Simulation summary

We ran HSE on Y$_7$GeS$_5$ in Cmcm and found that its calculated energy band gap is 0.00 eV.
We ran r²SCAN on CoPaLi$_2$H$_8$ in P2/m and found that its calculated energy band gap is 0.00 eV.
When VFe3Ni4 in I4/mmm is calculated with r²SCAN, the magnitude of the Ni quadrupole coupling constant is 4.87 MHz and the maximum nickel nuclear quadrupole resonance (NQR) frequency is 2.44 MHz.
When Zr7Ru3 in P63mc is calculated with r²SCAN, the E$_f$ is -0.34 eV per atom.
When orthorhombic tin(II) selenide in Pnma is calculated with r²SCAN+rVV10 shifted to the HSE06 gap, the long-wavelength refractive index is 3.84, the high-frequency dielectric constant is 14.7, the refractive index at 589 nm is 5.10, the birefringence in the long-wavelength limit is 0.189, the refractive-index anisotropy at 589 nm is 0.691 and the absorption threshold for vertical transitions at α = 1 μm⁻¹ is 1.41 eV. As measured, it has a refractive index of 3.9 (orthorhombic distorted rock salt, 300 K) and an electronic permittivity of 18 (single crystal, along b, 295 K, far-infrared reflectance).
We ran r²SCAN on Au$_2$IrMg$_3$La$_3$ in P$\bar{6}$2m and found that its CIE 1976 lightness is 80, its a* is 5, its b* is 9 and its chroma (C*$_{ab}$) is 11.
We ran r²SCAN on Sn$_2$Ga$_2$MgBa in P$\bar{3}$m1 and found that its volume per atom is 26.8 Å^3/atom.
When AuFe$_2$Sc$_8$ in C2/m is calculated with r²SCAN, the minimum scandium–iron bond distance d$_{min}$ is 2.66 Å and the minimum scandium–gold bond distance d$_{min}$ is 2.83 Å.
We ran r²SCAN+rVV10 on C16H15BrN2OS2 in P-1 and found that its per-atom electron population of the occupied N(2p) states is 3.2, its centroid of the occupied N 2p PDOS (E$_{VBM}$ = 0) is -5.57 eV, its per-atom electron population of the occupied S(3p) states is 4.0, its centroid of the occupied S 3p PDOS (E$_{VBM}$ = 0) is -2.16 eV, its per-atom electron population of the occupied Br(4p) states is 5.0 and its centroid of the occupied Br 4p PDOS (E$_{VBM}$ = 0) is -2.82 eV.
We ran HSE on PdNiLiF$_6$ in P4$_2$nm and found that its size of the largest magnetic moment inside any nickel atomic sphere is 1.74 μ_B and its size of the largest magnetic moment inside any palladium atomic sphere is 0.63 μ_B.
We ran r²SCAN on Y2AgIn2 in Amm2 and found that its plasma energy ħω_p is 3.90 eV, its r.m.s. Fermi speed is 4.41 ×10⁵ m/s, its ρλ is 15.6 ×10⁻¹⁶ Ω m², its minimum plasma frequency is 3.40 eV, its ħω_p (max) is 4.52 eV and its ρ × λ (best axis) is 12.2 ×10⁻¹⁶ Ω m².
We ran r²SCAN on RhCo$_2$W in Amm2 and found that its plasma energy ħω_p is 2.57 eV, its r.m.s. Fermi speed is 2.50 ×10⁵ m/s, its ρλ is 21.8 ×10⁻¹⁶ Ω m², its minimum plasma frequency is 2.24 eV, its ħω_p (max) is 3.00 eV and its ρ × λ (best axis) is 14.9 ×10⁻¹⁶ Ω m².
We ran r²SCAN on CaAlSi2 in P-3m1 and found that its bulk modulus B$_0$ is 64 GPa.
When beta-trilithium hexafluoroaluminate is calculated with r²SCAN, the volume per atom is 9.6 Å^3/atom.
When RhPd$_3$Te$_2$ in Ibam is calculated with r²SCAN, the ε$_2$ at 0.5 eV excluding the intraband (Drude) term is 63, the ε$_2$ at 0.75 eV excluding the intraband (Drude) term is 38, the ε$_2$ at 1 eV excluding the intraband (Drude) term is 38, the ε$_2$ at 1.25 eV excluding the intraband (Drude) term is 30, the ε$_2$ at 1.5 eV excluding the intraband (Drude) term is 24 and the ε$_2$ at 2 eV excluding the intraband (Drude) term is 16.
We ran r²SCAN+U shifted to the HSE06 gap on VOF2 in P1 and found that its RI at 589 nm (vibration direction 31° from b) is 2.02, its principal refractive index at 589 nm (36° from a) is 2.09 and its principal refractive index at 589 nm (axis inclined 40° to c) is 2.49.
When Ag$_2$BaSiTe$_2$S$_2$ in C2 is calculated with HSE, the calculated energy band gap is 1.31 eV.
When ZnCuKS$_2$ in Cmme is calculated with r²SCAN, the average QTAIM atomic volume of K is 22.1 Å3, the average QTAIM atomic volume of Cu is 16.9 Å3, the average QTAIM atomic volume of Zn is 12.5 Å3 and the average QTAIM atomic volume of S is 29.4 Å3.
We ran r²SCAN on K2CeSb2S6 in C2/m and found that its non-SOC r2SCAN band gap is 0.63 eV.
When Tl4SClF in P21/m is calculated with r²SCAN+rVV10, the average Bader charge of Tl is 0.64 e, the average Bader charge of S is -1.02 e, the average Bader charge of Cl is -0.74 e and the average Bader charge of F is -0.79 e.
We ran r²SCAN shifted to the HSE06 gap on V$_2$PtSrO$_8$ in P$\bar{3}$m1 and found that its long-wavelength refractive index is 2.13, its high-frequency dielectric constant is 4.52, its refractive index at 589 nm is 2.22, its birefringence in the long-wavelength limit is 0.006, its refractive-index anisotropy at 589 nm is 0.041 and its Abbe no. is 16.
When AuFr$_2$O$_2$ in I4/mmm is calculated with r²SCAN+rVV10, the saturation magnetization is 0.083 T and the spin polarisation at the Fermi level is -100 %.
We ran r²SCAN on Ag6Mo10O33 in P-1 and found that its electron m* at 8° relative to the a axis is 2.4 m0, its effective mass of electrons at an angle of 7° to the crystallographic b axis is 19 m0 and its effective mass of electrons along the ab-plane normal is 49 m0.
We ran r²SCAN+U on Rb2NaMoOF5 in Fmm2 and found that its E$_f$ is -2.83 eV per atom.